| compound | space group | system | functional | remark | result | lab value |
|---|---|---|---|---|---|---|
| cubic copper(I) tetracyanoborate (CuBC4N4) | P-43m | - | r2SCAN+rVV10 | - | density 1.91 g/cm³; energy above competing phases 516 meV/atom; cohesive energy 5.82 eV/atom | density 1.849 g/cm³ (from X-ray cell) |
| Cu8Ge8O7N8S | Cm | - | r2SCANh | - | theoretical band gap with spin-orbit coupling 2.07 eV; density 5.19 g/cm³; energy above competing phases 113 meV/atom | - |
| Cd2SiS4 | I-42m | (101) surface | the study of adsorption in HSE06 (starting from r2SCAN's structures) | - | adsorption energy of H by HSE06 1.71 eV | - |
| tetragonal intermetallic SrAg2Sn2 | I4/mmm | - | r2SCAN+rVV10 | - | volume 25.2 Å³ per atom | volume 25.58 Å³/atom (diffraction) |
| cubic calcium magnesium fluoride (Ca26MgF54) | Fm-3m | - | DFT-r2SCAN | - | volume 13.2 Å³ per atom | - |
| Fe2Ga2Se5 | C2/m | - | r2SCAN+rVV10 | - | density 5.42 g/cm³; energy above competing phases 65 meV/atom; cohesive energy 3.76 eV/atom | - |
| Ba3P4 | Fdd2 | - | r2SCAN+rVV10 | - | energy of formation -1.19 eV per atom | - |
| orthorhombic CuSbTe | Pnma | (201) slab | DFT-r2SCAN | - | work function 4.52 eV | - |
| tetragonal niobium silicide (Nb2Si) | I4/mcm | (112) slab | the study of adsorption in HSE06 (starting from r2SCAN's structures) | - | adsorption energy of O by HSE06 -2.198 eV | - |
| trigonal yttrium rhodium silicide (Y2Rh12Si7) | P-3 | - | DFT-r2SCAN | - | energy of formation -1.02 eV per atom | - |
| rhombohedral intermetallic Zr2TaFe8Al | R3m | (0001) slab | DFT-r2SCAN | - | surface energy 2.13 J/m² | - |
| cubic manganese vanadium germanide (Mn2VGe) | Fm-3m | (331) slab | DFT-r2SCAN | - | work function 3.93 eV | - |
| orthorhombic aluminum titanium tantalum oxide (Al16Ti7TaO40) | Fmm2 | - | DFT-r2SCAN | the magnetic order is undecided | net moment 0.02 μB per atom | - |
| L12 Pd3Au | Pm-3m | (111) surface | DFT-r2SCAN | - | work function 5.29 eV | - |
| orthorhombic radium ruthenium germanide (RaRu2Ge2) | Fddd | - | DFT-r2SCAN | - | volume 22.2 Å³ per atom | - |
| Tl4PbTe3 | I4/mcm | (001) surface | DFT-r2SCAN | - | surface energy 0.15 J/m² | - |
| triclinic intermetallic Co6Ni5 | P-1 | - | DFT-r2SCAN | - | bulk modulus 220 GPa | - |
| monoclinic O4Y2 | C2/m | - | G0W0 from r2SCAN | - | theoretical excess of the least direct gap over the band gap by G0W0, before the exciton 0.18 eV | - |
| rhombohedral magnesium gallium selenide (Mg3Ga2Se6) | R3 | - | DFT-r2SCAN | - | density 3.90 g/cm³; energy above competing phases 44 meV/atom; cohesive energy 3.45 eV/atom | - |
| cubic antiperovskite AuCa3N | - | - | r2SCAN+rVV10 | - | shear modulus 33 GPa; Young's modulus 84 GPa | - |
| cubic intermetallic Sc3MgPt2 | Fd-3m | (100) slab | DFT-r2SCAN | - | surface energy 1.52 J/m² | - |
| calcium ferrite-type CaAl2O4 | - | - | an estimate of Ce³⁺'s light (PBEsol ΔSCF and a learned potential's force constants, scaled to measurement) | - | estimated energy of Ce³⁺'s 5d-4f emission 2.28 eV | - |
| HfAu5 | C2/m | - | DFT-r2SCAN | - | elongation of the equilibrium shape 1.01; flatness of the equilibrium shape 1.29; share of the equilibrium shape on its main form of face 26 %; mean surface energy of the equilibrium shape 1.083 J/m²; formation energy of a 5 nm particle -0.141 eV per atom; sphericity of the equilibrium shape 0.93 | - |
| orthorhombic samarium gallium antimonide (SmGaSb2) | C222_1 | - | r2SCAN+rVV10 | - | volume 25.9 Å³ per atom | volume 25.77 Å³/atom (295 K, diffraction) |